## rhombohedral PbRu2TiO6 in R3, #146
CHGNet 0.3.0 (machine-learned potential) results
cell volume per atom: 12 Å^3/atom

## orthorhombic TiNbCrN3 in Imm2, #44
PBE results
cell volume per atom: 10 Å^3/atom

## orthorhombic CoNiCuAl3 in Amm2, #38, +1.5% shear, axes [100] and [001]
r²SCAN results
mean nearest-neighbor separation: 2.451 Å
shortest bond length from Ni to its first coordination sphere: 2.441 Å
maximum first-shell Ni–neighbour separation r_max: 2.525 Å

## rhombohedral Ga5P4As in R3m, #160
PBEsol results
cell volume per atom: 21 Å^3/atom

## hexagonal ZrTaAlC in P6_3mc, #186
PBEsol results
remark: doubtful: it includes the strain energy of another functional's geometry
energy per atom referenced to the P-3m1 atomic arrangement: -40.32 meV atom⁻¹

## tetragonal HfVN2 in P4/mmm, #123, -1.2% [100] uniaxial strain
PBE results
remark: not the ground state
net magnetization: 0.4 μB/atom

## tetragonal Li2PbNBi in P4mm, #99
PBEsol results
cell volume per atom: 19 Å^3/atom

## Ta2NiTe5, two-dimensional crystal
PBEsol results
enthalpy of formation: -0.3 eV per atom

## hexagonal Cs3FBr2 in P-6m2, #187
LDA results
cell volume per atom: 36 Å^3/atom

## tetragonal RbCdSb in P4/nmm, #129, biaxial ε∥ = +2.4%, (001) plane
rSCAN results
mean in-plane stress (negative in compression): 0.990 GPa

## tetragonal Ga4P2AsSb in I-4, #82, biaxial ε∥ = -0.8%, (110) plane
PBEsol results
cell volume per atom: 22 Å^3/atom

## WNbGe2Si2 in Amm2
PET-OMAD-S (machine-learned potential) results
cell volume per atom: 15 Å^3/atom

## MgCd2ZnS4 in P3m1
LDA results
hole conductivity effective mass (directional harmonic mean): 0.447 m₀

## rhombohedral SiGe in R-3m, #166, +2% [11-20] uniaxial strain
GFN1-xTB (tight binding) results
lowest optical-branch frequency at the BZ center (negative for an imaginary mode): 64.48 cm-1

## W4Se5Te3 in P3m1, +1.5% biaxial strain in the (0001) plane
PBE+D3(BJ) results
ε⊥ (normal to the (0001) plane): -0.662 %

## monoclinic Zr2WTiSi4 in Pm, #6
PBEsol results
remark: doubtful: it includes the strain energy of another functional's geometry
enthalpy of formation: -0.7 eV per atom

## rhombohedral Mn3SnN in R-3m, #166, at 4 gigapascals
PBE results
density of electronic states g(E) within roughly 0.4 eV on either side of the Fermi level: 0.749 states/eV per atom
largest single-site spin moment (m_max): 2.397 μB
observed: Mn3SnN (T1 tetragonal (c/a > 1)) at ambient pressure: ordered moment = 3.5 μB (for Mn, Mn(III) site, approximate, preliminary data, neutron diffraction)

## trigonal Ti2Ta3Nb3C4 in P3m1, #156, -1% [0001] uniaxial strain
optB88-vdW results
cell volume per atom: 14 Å^3/atom

## orthorhombic Ba2BiTaO6 in Pmm2, #25
SCAN results
theoretical energy band gap: 2.1 eV
observed: Ba2BiTaO6 (R-3): band gap = 3.2 eV (film, 40 nm, optical absorption)

## tetragonal NbMoO4 in I-4m2, #119
PBE results
net magnetization: 0.5 μB/atom

## trigonal Hf3Zr2S5Te5 in P3m1, #156, under biaxial strain of +1.5% in the (0001) plane, other dimensions fixed
r2SCAN+D3(BJ) results
strain energy: 3.753 meV atom⁻¹
mean in-plane stress (negative in compression): 1.627 GPa

## Ir2NiCu in I4/mmm
PBE results
remark: without LO-TO splitting
ω_max(Γ): 247 cm-1

## SiP, two-dimensional crystal, in-plane εxx = εyy = +2%
LAK results
electron affinity (EA): 3.9 eV

## rhombohedral InAlSb2 in R3m, #160
PBE results
cell volume per atom: 33 Å^3/atom

## L12 TiPt3 in Pm-3m
PBEsol results
cell volume per atom: 15 Å^3/atom
observed: volume = 14.80 Å³/atom (diffraction)

## tetragonal Ni4BC in I422, #97
PBEsol results
density of electronic states g(E) within roughly 0.2 eV on either side of the Fermi level: 0.541 states/eV per atom

## Nb6PtAu in Pm-3, -2.4% biaxial strain in the (001) plane, other dimensions held
r²SCAN results
mean nearest-neighbor separation: 2.593 Å
shortest bond length from Pt to its first coordination sphere: 2.825 Å
maximum first-shell Pt–neighbour separation r_max: 2.877 Å

## GeSiO4 in Imm2
HSE06@PBE results
theoretical energy band gap: 6.2 eV

## anatase TiO2 in I4_1/amd, #141, at 12 gigapascals
GFN1-xTB (tight binding) results
cell volume per atom: 9 Å^3/atom
observed: TiO2 (I41/amd) at ambient pressure: volume = 12.01 Å³/atom (diffraction)

## cubic ZnTaO3 in Pm-3m, #221
PBE results
Poisson's ratio (Hill): 0.354
longitudinal sound speed in the polycrystalline material: 6.109 km s⁻¹
vt (polycrystal): 2.904 km s⁻¹
θD from the mean sound velocity: 416.6 K

## tetragonal HfV3O8 in P-4m2, #115
SCAN results
density of electronic states g(E) within roughly 0.4 eV on either side of the Fermi level: 0.365 states/eV per atom
spin polarisation in the vicinity of the Fermi level: 99.95 %
largest single-site spin moment (m_max): 1.111 μB

## LiI in Fm-3m, at 3 GPa
PBE results
cell volume per atom: 24 Å^3/atom
observed: LiI (Fm-3m) at ambient pressure: volume = 27.00 Å³/atom (diffraction)